DFT results

Q: What does r²SCAN+rVV10 give for a (11-20) slab of Ba2NiCu in R3m (4.3 Å film)?
A: The work function is 2.51 eV.

Task: estimate the SevenNet-l3i5 (machine-learned potential) result for Mg4GaSn in P4/mmm.
Answer: elastic constant C44 18.04 GPa, Poisson's ratio (Hill average) 0.343, longitudinal speed of sound in a polycrystal 4.512 km/s, transverse speed of sound in a polycrystal 2.205 km/s and elastic Debye temperature 253.4 K

Task: estimate the MACE-MPA-0 (machine-learned potential) result for Cs2ThI6 in P-3m1.
Answer: volume 52.1 Å³/atom

Task: estimate the r²SCAN+D3(BJ) result for a neutral tin vacancy defect (6-fold site) in Sn2Ge3SiN8 in R3m (28-atom cell).
Answer: net spin moment of the cell 4 μB and largest spin moment on one atom 0.547 μB

Q: What does MACE-MPA-0 (machine-learned potential) give for a (100) slab of Ni6SnTe2 in I4mm (3.7 Å film)?
A: The surface energy is 1.05 J/m2.

Task: estimate the sX-LDA result for arsenic replacing molybdenum (site 2 of 2) in Zn3Mo2O9 in P21/m (1 in 4).
Answer: calculated widest gap near the Fermi level 3.680 eV, calculated gap between filled and empty levels 0.468 eV, net spin moment of the cell 1 μB and largest spin moment on one atom 0.395 μB

Task: estimate the PET-OMat-S (machine-learned potential) result for Ti3Ni2 in P4/mmm.
Answer: shear modulus (Hill average) 38.71 GPa, Young's modulus (Hill average) 106.2 GPa, elastic constant C11 172.0 GPa, elastic constant C12 115.8 GPa, elastic constant C13 123.7 GPa and elastic constant C33 167.2 GPa

Task: estimate the HSE06 hybrid DFT result for a (001)-oriented film of NiAu2 (about 13 Å thick).
Answer: calculated band gap 0.00 eV

Task: estimate the DFT (PBEsol) result for a (110) slab of Fe3Co3Ni in I4mm (5.2 Å film).
Answer: work function 4.74 eV

Task: estimate the PET-OMat-S (machine-learned potential) result for Ba6IrPt in R-3.
Answer: bulk modulus 18 GPa

Q: What does DFT (PBEsol) give for Mg3TiNi4 in P4/mmm?
A: The density of states within about 0.4 eV of the Fermi level is 0.618 states/eV per atom.

Task: estimate the DFT-LDA result for Pd3C in R-3c.
Answer: calculated band gap 0.00 eV

Q: What does HISS give for the (110) surface of TaNb4Ru5 in P4/m (10.1 Å film)?
A: The work function is 4.00 eV.

Q: What does HSE06 hybrid DFT give for manganese replacing cadmium in chalcopyrite CdSnP2 in I-42d (1 in 8) (remark: doubtful: it includes the strain energy of another functional's geometry)?
A: The substitution energy is -0.46 eV.

Task: estimate the HSE03 result for MnO in P-62m.
Answer: volume 12.1 Å³/atom
Experimentally, MnO (Fm-3m) has a volume of 10.96 Å³/atom (diffraction).

Task: estimate the WC result for PtNiAl3 in P3m1.
Answer: density of states within about 0.2 eV of the Fermi level 0.210 states/eV per atom